C10H7BrClNO (P-1): calculated and measured properties

Volume. Calculations give 11.3 Å³/atom with r2SCAN+rVV10. Measurements give 12.22 Å³/atom (291 K, diffraction).